How well do first-principles methods describe C8H7NS (P21)?

### Volume
| source | value | notes |
|---|---|---|
| r2SCAN+rVV10 | 10.49 Å³/atom | calculated |
| lab | 11.12 Å³/atom | 150 K, diffraction |